Calculated properties

* hexagonal WO3 (P6/mmm): HSE06 computed E_gap 1.8 eV; vs observed: WO3 (hexagonal, P6/mmm): band gap = 2.74 eV (nanostructure, UV-vis diffuse reflectance)